| Crystal | Space group | System | Method | Remark | Result | expt. |
|---|---|---|---|---|---|---|
| Mn2Cd3Ga7 intermetallic | C2/m, #12 | - | PBE | - | lattice constant a 9.403 Å; lattice constant b 9.896 Å; lattice constant c 6.613 Å; β of the conventional cell 131.4 ° | - |
| PtNi2 intermetallic | Immm, #71 | - | r2SCAN | - | net moment 0.7 μB/atom | - |
| SnO2 | P42/nmc | - | r2SCAN | - | volume 11 Å³/atom | SnO2 (P42/mnm): volume = 11.91 Å³/atom (diffraction) |
| BiAlPAs | Pmm2, #25 | under an applied pressure of 1 GPa | revTPSS | doubtful | density of states within about 0.2 eV of the Fermi level 0.179 states/eV per atom | - |
| magnesium mercury zinc telluride MgHgZn2Te4 | P-4m2, #115 | - | PBE | - | hole mass (harmonic mean over directions) 0.166 m_e; shear modulus (Hill average) 16.54 GPa; Young's modulus (Hill average) 43.38 GPa; elastic constant C11 64.55 GPa; elastic constant C12 18.59 GPa | - |
| Mn2Fe5 intermetallic | R-3m, #166 | under uniaxial strain of +3% in the [0001] direction | r2SCAN | doubtful | density of states within about 0.2 eV of the Fermi level 1.732 states/eV per atom | - |
| Al2NP | P3m1, #156 | -2.4% isotropic strain within the (0001) plane | PET-OMat-S (machine-learned potential) | - | lowest optical phonon at the zone centre (negative if imaginary) 174.2 cm⁻¹ | - |
| PtAuIn2Ge2 | R-3m | -1.6% uniaxial strain along [11-20] | SevenNet-l3i5 (machine-learned potential) | - | volume 22 Å³/atom | - |
| scandium bismuth aluminum oxide ScBiAl2O6 | R3, #146 | - | PBE | - | lattice constant a 5.273 Å; lattice constant c 13.37 Å; density 6.251 g/cm³; mean distance to the nearest neighbour 1.972 Å; shortest distance from O to its first shell of neighbours 1.886 Å; longest distance from O to its first shell of neighbours 2.346 Å | - |
| TiTaAl4 intermetallic | Imma, #74 | - | PBEsol | - | volume 16 Å³/atom | - |
| Cu2CoAl intermetallic | P-3m1, #164 | under uniaxial strain of +1.5% in the [0001] direction | PBEsol | - | net moment 0.0 μB/atom | - |
| In4BPAs4 | I4mm, #107 | - | GFN1-xTB (tight binding) | - | volume 18 Å³/atom | - |